At the AM05 level, rock-salt ZrN (Fm-3m) (+1.6% biaxial strain in the (110) plane, other dimensions held) shows a density of states within about 0.2 eV of the Fermi level of 0.345 states/eV per atom and a mean Fermi velocity of 9.827 10⁵ m/s.
At the MACE-MPA-0 (machine-learned potential) level, monoclinic Ca2MgN2 (C2/m, monoclinic) (in the unit cell of Ca2MnN2) shows a lowest optical phonon at the zone centre (negative if imaginary) of 144.1 cm⁻¹.
At the hybrid DFT (HSE06) level, AgMnO2 (C2/m) (-1% biaxial strain in the (100) plane) (remark: not the ground state) shows a magnetic moment of 1.0 μB per atom.
According to DFT (PBEsol), Ca2MgN6C6O6 (R-3) has a volume of 10 Å³ per atom.
According to GW (G₀W₀@r2SCAN), Cd3Sc3As3SeS2 (Cm) has a calculated band gap of 2.3 eV.
According to DFT (r2SCAN), tetragonal Ti2Ni (I4/mmm, tetragonal) (in the unit cell of Ti2Pd) (remark: without LO-TO splitting) has a highest zone-center phonon of 283 cm⁻¹.
According to DFT (LDA), tetragonal TaNbRu4Pt2 (I4/mmm, tetragonal) has a calculated band gap of 0.0 eV.
At the r2SCAN-L level, ZnZr2Sn (I4/mmm) (on the lattice of MgZr2Sn) shows a density of states within about 0.2 eV of the Fermi level of 0.623 states/eV per atom and a mean Fermi velocity of 4.542 10⁵ m/s.
At the DFT (PBEsol) level, orthorhombic YLuOs4Si4 (Cmmm, orthorhombic) shows a longitudinal speed of sound in a polycrystal of 5.108 km/s, a transverse speed of sound in a polycrystal of 2.735 km/s and an elastic Debye temperature of 359.1 K.
According to PET-MAD-S 1.6 (machine-learned potential), Ag2Ga2STe3 (C2) (at 3 GPa) has a volume of 26 Å³ per atom.
At the hybrid DFT (HSE06) level, tetragonal LaHf2Ga2 (I4/mmm, tetragonal) shows a volume of 24 Å³ per atom.
At the DFT (r2SCAN) level, tetragonal ZrAu4 (I4/m, tetragonal) shows a density of 16.18 g/cm³, a mean distance to the nearest neighbour of 2.888 Å, a lattice constant a of 6.633 Å, a lattice constant c of 4.100 Å and a mean distance from the Zr site to its 12 nearest neighbours of 2.932 Å.
According to DFT (PBEsol), PtPdTe4 (P-3m1) has a phonon-limited resistivity at 300 K of 19 μΩ cm.
According to r2SCAN+D3(BJ), H5NBr2 (Imm2) (on the lattice of H5NCl2) (remark: without LO-TO splitting) has a highest zone-center phonon of 3303 cm⁻¹.
According to SevenNet-l3i5 (machine-learned potential), monoclinic TiNb3B4 (Cm, monoclinic) has a volume of 11 Å³ per atom.
At the DFT (PBEsol) level, MgGeAs2 (I-42d) shows a volume of 25 Å³ per atom.
According to vdW-DF-cx, tetragonal WMoRh2 (I4/mmm, tetragonal) has a density of states within about 0.2 eV of the Fermi level of 0.506 states/eV per atom and a mean Fermi velocity of 6.951 10⁵ m/s.
At the B3PW91 level, tetragonal In3Al2P5 (I-4m2, tetragonal) shows a calculated band gap of 2.4 eV. As measured, In3Al2P5 (alloy, P63mc) has a band gap of 2.23 eV (nanostructure, 300 K, photoluminescence).
According to EAM (force field), PdPt5Cu2 (I4/mmm) has a volume of 14 Å³ per atom.
At the vdW-DF-cx level, rhombohedral FrPtF6 (R-3m, rhombohedral) ((0001)-plane biaxial strain: +2%) shows a density of states within about 0.2 eV of the Fermi level of 1.712 states/eV per atom.
At the r2SCAN+rVV10 level, orthorhombic LiRh2Si (Immm, orthorhombic) shows a calculated band gap of 0.0 eV.
According to optB86b-vdW, KSr2O6I (R-3) (+1.5% biaxial strain in the (11-20) plane, other dimensions held) has a calculated band gap of 2.8 eV.
At the HISS+SOC level, orthorhombic NiAuIn (Imma, orthorhombic) (ε_[010] = +1%, uniaxial) shows a density of states within about 0.2 eV of the Fermi level of 0.342 states/eV per atom, an energy relative to the unstrained cell of 0.360 meV/atom and a uniaxial stress, positive in tension of 0.749 GPa.
According to DFT (r2SCAN), tetragonal MgScHf2N (P4/mmm, tetragonal) has a resistivity times mean free path, ρλ (along c) of 13.91 10⁻¹⁶ Ω m².
At the DFT (LDA) level, tetragonal KNa2CuO2 (I4mm, tetragonal) shows a calculated band gap of 1.5 eV.
According to DFT (PBEsol), Hf2MoAg (P4/mmm) (remark: without LO-TO splitting) has a highest zone-center phonon of 199 cm⁻¹.
At the r2SCAN+D4 level, orthorhombic Zn2PN3 (Cmc21, orthorhombic) shows a static dielectric constant of 10.
According to HISS, YInGe2O7 (C2) (+1% biaxial strain in the (001) plane) has a calculated smallest direct gap of 5.699 eV.
At the PET-MAD-S 1.6 (machine-learned potential) level, tetragonal Y4Au3Zn (P4/mmm, tetragonal) shows a formation energy of -0.8 eV per atom.
According to PET-OMAD-S (machine-learned potential), perovskite Ti3AlC has a bulk modulus of 149 GPa. In the lab, Ti3AlC (Pm-3m) shows a bulk modulus of 140.4 GPa (powder).
At the hybrid DFT (HSE06) level, rhombohedral SrPbSn2O6 (R3, rhombohedral) (ε_[0001] = +1.6%, uniaxial) shows a calculated smallest direct gap of 3.953 eV.
At the HSE06+D3 level, trigonal HgB2C8N8 (P-3m1, trigonal) (under biaxial strain of +3% in the (0001) plane, other dimensions fixed) shows a calculated smallest direct gap of 6.610 eV, an energy relative to the unstrained cell of 3.239 meV/atom and a mean in-plane stress, positive in tension of 1.317 GPa.